DFT results

CsKOs2F12 (R-3m) / r2SCANh (remark: doubtful: it includes the strain energy of another functional's geometry) / mixing enthalpy with respect to R-3m CsOsF6 and R-3m KOsF6: 4.201 meV/atom
Al3Pt4Y2Ge (P-4m2) / r2SCAN meta-GGA / density of states within about 0.4 eV of the Fermi energy: 0.414 states/eV per atom
Sc2RhPd (P4/mmm), (110) surface, 4.5 Å film / r2SCAN+SOC / density of states within about 0.2 eV of the Fermi energy: 0.606 states/eV per atom
Sn6V6Hf (P6/mmm) / optPBE-vdW (remark: doubtful: it includes the strain energy of another functional's geometry) / enthalpy of formation: -0.12 eV/atom
Cd5Se3Te2 (I-4m2), (100) facet, 8.8 Å thick layer / HISS / calculated band gap: 2.32 eV; vs lab value: CdSe0.6Te0.4 (hexagonal, P63mc): band gap = 1.55 eV (film, optical absorption)
Ni3Ge (I4/mmm), (100) surface, 3.6 Å film / DFT (PBEsol) (remark: doubtful) / density of states within about 0.2 eV of the Fermi energy: 1.184 states/eV per atom
RuTa11 (C2/m) / mBEEF / density of states within about 0.4 eV of the Fermi energy: 1.058 states/eV per atom
CdPb2O2I2, 2D sheet / DFT-LDA / electron affinity (EA): 3.53 eV
NiAs-type AlAs (P63/mmc), Se substituting for Al, 1 in 18 / DFT (PBEsol) / density of states within about 0.4 eV of the Fermi energy: 0.238 states/eV per atom
Hf2SnSe5Te (Cm), neutral Sn-on-Hf antisite (next to 5 Se and 1 Te), 27-atom cell, from the pure elements / DFT-LDA (remark: doubtful: it includes the strain energy of another functional's geometry) / E_f: 3.07 eV
TlFeBr3 (Pnma), (010) surface, 5.7 Å film / DFT (PBEsol) / E_surf: 0.08 J m⁻²
Pd5Rh (P4/mmm) / DFT (PBEsol) / atomic volume: 14.4 A^3/atom
Cr2NbTaHf2N6 (C2) / DFT (PBEsol) / incompressibility: 280 GPa
GaPd2Y, (100) slab, thickness: approx. 7 Å / HSE06 hybrid DFT / calculated band gap: 0.00 eV
Fe2Sr2BaO6 (I4/mmm), (101) facet, 3.8 Å thick layer / HISS (remark: not the ground state; doubtful: this k-mesh is coarse for a metal) / valence band maximum below the vacuum level: 6.00 eV
TaCo3 (P63/mmc), (0001) surface, 8.2 Å film / HSE06 hybrid DFT (remark: doubtful: it includes the strain energy of another functional's geometry) / E_surf: 0.89 J m⁻²
Ti2Cr2C3N (R-3m), neutral C vacancy (next to 6 Cr), 32-atom cell, from the pure elements / SevenNet-l3i5 (machine-learned potential) / E_f: -0.97 eV
SnRh3Sr2 (R-3m), calcium at the strontium position (CaSr), site fraction 1/8 / HSE06 hybrid DFT / energy of substitution: -0.28 eV
spinel Ni2GeO4, palladium at the nickel position (PdNi), site fraction 1/8 / r2SCAN+rVV10 (remark: doubtful) / net μ_spin per cell: 16 μB
Fe3Si4 (C2/m), (001) surface, 13.3 Å film / DFT (PBEsol) / calculated band gap: 0.00 eV
Sr-åkermanite (Sr2MgSi2O7) (P-421m) / LMBJ / electron effective mass m*: 0.55 mₑ
BiSc3SeS5 (P21/m) / r2SCAN meta-GGA / mean interatomic distance between sulfur and its 3 nearest neighbouring atoms: 2.630 Å / mean interatomic distance between selenium and its 3 nearest neighbouring atoms: 2.730 Å
Al2CuPt2MnTi2 (P-4m2), neutral platinum vacancy (VPt) (site 2 of 2), 32 atoms per supercell / rev-vdW-DF2 / density of states within about 0.4 eV of the Fermi energy: 0.478 states/eV per atom
BiIn4 (C2/m), (001) facet, 5.5 Å thick layer / DFT-LDA (remark: doubtful: it includes the strain energy of another functional's geometry) / E_surf: 0.48 J m⁻²